{"compound": "Sn2Si3C3", "space_group": "Pm, #6", "method": "PET-OMat-S (machine-learned potential)", "average volume per atom [A^3/atom]": 15.3}
{"compound": "cubic CsCdCl3", "space_group": "Pm-3m, #221", "system": "+4.5% biaxial strain in the (001) plane", "method": "PBEsol", "average volume per atom [A^3/atom]": 30.1, "measured": "unstrained CsCdCl3 (Pm-3m): volume 28.12 Å³/atom (diffraction)"}
{"compound": "TiV5Sn2", "space_group": "P-4m2, #115", "method": "r²SCAN", "average volume per atom [A^3/atom]": 15.5}
{"compound": "Ag2C", "space_group": "Fm-3m, #225", "method": "PBEsol", "average volume per atom [A^3/atom]": 14.1}
{"compound": "Y3SbAsSe", "space_group": "C2", "method": "HSE06", "average volume per atom [A^3/atom]": 26.0}
{"compound": "ScGaAlN3", "space_group": "I4mm", "system": "at 4 GPa", "method": "r²SCAN", "average volume per atom [A^3/atom]": 9.7}
{"compound": "Rb2MgGeTe4", "space_group": "I-42m, #121", "method": "HISS", "average volume per atom [A^3/atom]": 35.7}
{"compound": "MgMo2O4", "space_group": "Fd-3m", "system": "at 12 GPa", "method": "r²SCAN", "average volume per atom [A^3/atom]": 10.5}
{"compound": "GaAl2As3", "space_group": "P3m1, #156", "method": "PBEsol", "average volume per atom [A^3/atom]": 22.8}
{"compound": "IrPt5", "space_group": "C2/m, #12", "method": "r²SCAN", "average volume per atom [A^3/atom]": 15.1}
{"compound": "Ti6PtAl", "space_group": "Pm-3, #200", "method": "AM05", "average volume per atom [A^3/atom]": 15.7}
{"compound": "Nb3V2Cr", "space_group": "Cmmm, #65", "system": "+2.4% biaxial strain in the (001) plane", "method": "PBEsol", "average volume per atom [A^3/atom]": 15.3}
{"compound": "Cs2SrCdCl6", "space_group": "Fm-3m, #225", "system": "+1.6% biaxial strain in the (110) plane", "method": "PBEsol+D3", "average volume per atom [A^3/atom]": 31.5}
{"compound": "SnPtS2Se2", "space_group": "C2/m, #12", "system": "-0.8% uniaxial strain along [001]", "method": "HSE06+D3(BJ)", "average volume per atom [A^3/atom]": 21.6}
{"compound": "Mg2ScPd3", "space_group": "P4/mmm, #123", "method": "PET-OMAD-S (machine-learned potential)", "average volume per atom [A^3/atom]": 16.2}
{"compound": "zinc-blende BeS", "space_group": "F-43m", "system": "+1% biaxial strain in the (110) plane", "method": "sX-LDA", "average volume per atom [A^3/atom]": 14.1}
{"compound": "Ni2CuGa", "space_group": "P4/mmm, #123", "method": "HSE12s", "average volume per atom [A^3/atom]": 11.4}
{"compound": "In5NP4", "space_group": "R3m, #160", "method": "GFN1-xTB (tight binding)", "average volume per atom [A^3/atom]": 24.8}
{"compound": "Pt2Au", "space_group": "I4/mmm", "method": "r2SCAN+rVV10", "average volume per atom [A^3/atom]": 15.9}
{"compound": "Hf2Mo2C3N", "space_group": "Pmmm, #47", "method": "r²SCAN", "average volume per atom [A^3/atom]": 11.4}
{"compound": "Li2YAlSe2S2", "space_group": "C2, #5", "method": "MACE-MPA-0 (machine-learned potential)", "average volume per atom [A^3/atom]": 24.4}
{"compound": "WRuIrCo", "space_group": "Pmmm, #47", "method": "PBEsol", "average volume per atom [A^3/atom]": 13.2}
{"compound": "BaMg3O4", "space_group": "Cmmm", "method": "rev-vdW-DF2", "average volume per atom [A^3/atom]": 12.5}
{"compound": "Zr3HfZn4", "space_group": "P4/mmm, #123", "method": "vdW-DF3-opt1", "average volume per atom [A^3/atom]": 17.7}